[r2SCAN] SmNiB₄ (space group I4/mmm): resistivity at 300 K of a square wire 8 nm wide in r2SCAN = 54.1 μΩ cm
[r²SCAN+rVV10] Tl₆Ti₂O₆Se (space group C2/m): calculated least direct gap = 1.86 eV
[HSE06] Ga2OF4 (space group P-1): calculated band gap = 5.3 eV
[Boltzmann equation in the hybrid HSE06] BaNiO₃ (space group P6₃cm), temperature: 300: mean lattice thermal conductivity at 300 K by the Boltzmann equation in HSE06 = 14.05 W/(m K), lattice thermal conductivity in its worst direction at 300 K by the Boltzmann equation in HSE06 = 2.29 W/(m K), ratio of the best direction's lattice thermal conductivity to the worst's at 300 K by the Boltzmann equation in HSE06 = 16.40, mean width of the phonons, as a share of their frequency, at 300 K by the Boltzmann equation in HSE06 = 1.45 %, share of the lattice thermal conductivity that is tunnelling between modes at 300 K by the Boltzmann equation in HSE06 = 6.06 %
[Boltzmann equation in PET-MAD, on a structure that the potential relaxed and DFT didn't] Ca₂Sc₂Hf₅Ni₆Sn₅Bi₂Te₂ (space group I4̄m2), temperature: 300: mean lattice thermal conductivity at 300 K by the Boltzmann equation in a learned potential = 6.04 W/(m K), mean lattice thermal conductivity with one isotope of each element at 300 K by the Boltzmann equation in a learned potential = 6.38 W/(m K), mean width of the phonons, as a share of their frequency, at 300 K by the Boltzmann equation in a learned potential = 1.10 %, share of the lattice thermal conductivity that is tunnelling between modes at 300 K by the Boltzmann equation in a learned potential = 2.94 %, share of the heat-carrying phonons' scattering that is by four-phonon collisions at 300 K by the Boltzmann equation in a learned potential = 5.3 %, free path beyond which half of the heat is carried at 300 K by the Boltzmann equation in a learned potential = 33.1 nm
[r2SCAN] Ni₁₅Zn₄As (space group P4/mmm): formation energy = -0.1 eV per atom
[r2SCAN] YPd2Ga3 (space group P6/mmm): shear modulus = 61 GPa, Young's modulus = 158 GPa
[r2SCAN] BeAl₂S₄ (space group Fd3̄m): volume = 16 Å³ per atom
[r2SCAN] Sr₃Ga₂P₄ (space group C2/c): bulk modulus = 54 GPa
[r2SCAN] In₃S₂ (space group C2/m): density = 4.77 g/cm³, cohesive energy = 3.14 eV/atom
[r²SCAN+U] Mn₂GeO₆ (space group P4₂/mnm): shear modulus = 135 GPa, Young's modulus = 343 GPa
[Eliashberg theory (on r²SCAN's linear response, with PBEsol's spin-orbit correction)] CoGaTe3 (space group P-3m1), spin-orbit: if heavy: superconducting temperature by isotropic Eliashberg theory = 0.2 K, superconducting temperature by anisotropic Eliashberg theory in r2SCAN, with any correction for spin-orbit coupling = 0.2 K, electron-phonon coupling λ = 0.41, logarithmic mean energy of the phonons that couple in r2SCAN, with any correction for spin-orbit coupling = 10.9 meV, Sommerfeld coefficient γ in r2SCAN, with any correction for spin-orbit coupling = 5.10 mJ/(mol K²), London penetration depth without defects in r2SCAN, with any correction for spin-orbit coupling = 101 nm
[r²SCAN+rVV10] Sn₂Sb (space group P3̄m1): formation energy = 0.0 eV per atom
[r2SCAN] LiSr₆Ga₆TaO₁₈ (space group R3̄): volume = 14 Å³ per atom
[r²SCAN+rVV10] ThVO₄Br (space group P1̄): calculated band gap = 2.1 eV
[G0W0 with spin-orbit coupling] Ra₂Sn (space group Fm3̄m): calculated band gap = 0.2 eV
[a fit to the RPA's screening (on r²SCAN's bands)] CuBe₂BSe₄ (space group I4̄2m): inverse range of the screening = 1.30 Å⁻¹
[HSE06, on the structure from r²SCAN] Y₂IrO₆ (space group P2₁/c): electronic permittivity = 5.13
[r2SCAN] (411) Th₃As₄ surface (space group I4̄3d) (remark: may be polar): surface energy = 1.3 J/m²
[r2SCAN] GaCrSe₂ (space group R3̄m): calculated band gap = 0.0 eV
[r2SCAN] ScIn₃S₆ (space group P3̄1c): density = 2.99 g/cm³, energy above competing phases = 89 meV/atom, cohesive energy = 3.93 eV/atom
[HSE06] Li₃ScTi₄Co₂Ni₃Ge₅ (space group P1): calculated band gap = 1.2 eV
[r2SCAN] ZnGeN₂ (space group Pmc2₁): formation energy = -0.3 eV per atom
[r2SCAN] Zr₅Al₄ (space group P6₃/mcm): calculated band gap = 0.0 eV
[r²SCAN+U] Mg₂Ni₃O₈ (space group C2/m), temperature: 300: lattice thermal conductivity along c at 300 K by the Boltzmann equation in r2SCAN+U = 31.17 W/(m K)
[r2SCAN] AgO₂ (space group P4₂/mnm): shear modulus = 53 GPa, Young's modulus = 143 GPa
[r²SCAN+rVV10] GeS (space group R3̄m): formation energy = -0.3 eV per atom [measured: GeS (orthorhombic, Pnma): formation enthalpy = -69 kJ/mol]
[r²SCAN+D3] Be₂N (space group R3̄m): volume = 8 Å³ per atom
[phonons alone in r²SCAN, at 300 K] Sc4MgAg3 (space group Pmmm): mean free path of electrons at 300 K in r2SCAN = 4.0 nm
[r2SCAN] Li₂CdGeS₄ (space group I4̄2m): volume = 21 Å³ per atom [measured: Li2CdGeS4 (Pmn21): volume = 21.10 Å³/atom (296 K, diffraction)]
[Boltzmann equation in r²SCAN, with Zn's mass set to 114.8] kesterite-type Cu₂ZnSiSe₄, temperature: 300, mass of: Zn, mass: 114.8: share of the lattice thermal conductivity that is tunnelling between modes at 300 K by the Boltzmann equation in r2SCAN, with one element's mass changed = 2.47 %, share of the heat-carrying phonons' scattering that is by four-phonon collisions at 300 K by the Boltzmann equation in r2SCAN, with one element's mass changed = 12.4 %, free path beyond which half of the heat is carried at 300 K by the Boltzmann equation in r2SCAN, with one element's mass changed = 178.8 nm, lattice thermal conductivity along a at 300 K by the Boltzmann equation in r2SCAN, with one element's mass changed = 4.73 W/(m K), lattice thermal conductivity along b at 300 K by the Boltzmann equation in r2SCAN, with one element's mass changed = 4.73 W/(m K), lattice thermal conductivity along c at 300 K by the Boltzmann equation in r2SCAN, with one element's mass changed = 4.84 W/(m K)
[r²SCAN+rVV10] Hg₂Zn₃Se₃ (space group Pmm2): volume = 24 Å³ per atom